DFT results

When Y3GaAl3N7 (space group Cm) is calculated with PET-MAD-S 1.6 (machine-learned potential), the Θ_D (elastic) is 443.1 K.
We ran PET-OMAD-S (machine-learned potential) on NbVW2Si2C6 (space group Cm) and found that its Θ_D (elastic) is 402.4 K.
We ran r2SCAN meta-GGA on orthorhombic HgMg₂Se₂Te (space group Cmc2₁, no. 36) and found that its Θ_D (elastic) is 188.5 K.
We ran DFT (PBEsol) on rhombohedral AgAuMgBa (space group R3m, no. 160) and found that its Θ_D (elastic) is 184.1 K.
We ran DFT (PBEsol) on hexagonal AlInLa (space group P6̄m2, no. 187) and found that its Θ_D (elastic) is 295.9 K.
When GaAlSSe2 (space group Cc) is calculated with DFT (PBEsol), the Θ_D (elastic) is 265.8 K.
When orthorhombic Al₂Ga₂P₃As (space group Cmm2, no. 35) is calculated with HSE06 hybrid DFT, the Θ_D (elastic) is 457.4 K.
When Sc4SbTeS2 (space group P2/m) is calculated with PET-MAD-S 1.6 (machine-learned potential), the Θ_D (elastic) is 374.1 K.
We ran DFT (PBEsol) on monoclinic CrCsTe₂ (space group C2/m, no. 12) and found that its Θ_D (elastic) is 198.9 K.
We ran DFT (PBEsol) on orthorhombic Co₂Cr (space group Cmcm, no. 63) and found that its Θ_D (elastic) is 630.9 K.
When monoclinic AlIn₄N₅ (space group Cm, no. 8) is calculated with DFT (PBEsol), the Θ_D (elastic) is 425.2 K.
When tetragonal SiC (silicon carbide) (space group P4₂/mnm, no. 136) is calculated with r2SCAN meta-GGA, the Θ_D (elastic) is 1073 K. In the lab, SiC (3C, F-43m) shows a Debye temperature of 1200 K.
When tetragonal IrZrSb (space group P4̄2m, no. 111) is calculated with DFT (PBEsol), the Θ_D (elastic) is 291.7 K. In experiments on IrZrSb (F-43m), the Debye temperature is 297 K (polycrystal, 97% dense, from elastic constants, from ultrasonic sound speeds).
When tetragonal AuCuCs₂Cl₆ (space group I4/mmm, no. 139) is calculated with DFT (PBEsol), the Θ_D (elastic) is 157.8 K.
We ran DFT (PBEsol) on orthorhombic Sn₂In₃Ca₃ (space group Cmcm, no. 63) and found that its Θ_D (elastic) is 203.8 K.
When tetragonal Pt₁₂RhIr₂ (space group I4/m, no. 87) is calculated with PET-OMat-S (machine-learned potential), the Θ_D (elastic) is 243.1 K.
When BaAg2SnTe2SSe (space group P1) is calculated with MACE-MPA-0 (machine-learned potential), the Θ_D (elastic) is 135.8 K.
We ran MACE-MPA-0 (machine-learned potential) on orthorhombic ZnZr₂N (space group Cmcm, no. 63) and found that its Θ_D (elastic) is 435.9 K.
We ran PET-OMAD-S+D3(BJ) (machine-learned potential) on GaAl2PSb2 (space group Cm) and found that its Θ_D (elastic) is 302.6 K.
We ran DFT (PBEsol) on orthorhombic In₃YMg₂ (space group Cmmm, no. 65) and found that its Θ_D (elastic) is 285.1 K.
When orthorhombic PbSnInFe₃ (space group Amm2, no. 38) is calculated with PET-OMat-S (machine-learned potential), the Θ_D (elastic) is 281.0 K.
We ran PET-OMat-S (machine-learned potential) on monoclinic SnY₄SbS₂ (space group P2/m, no. 10) and found that its Θ_D (elastic) is 290.1 K.
When orthorhombic Pd₂ZrHfGe₂ (space group Pmn2₁, no. 31) is calculated with GAM, the Θ_D (elastic) is 388.2 K.
We ran PET-MAD-S 1.6 (machine-learned potential) on orthorhombic Ga₅Zn₂Ba (space group Immm, no. 71) and found that its Θ_D (elastic) is 232.5 K.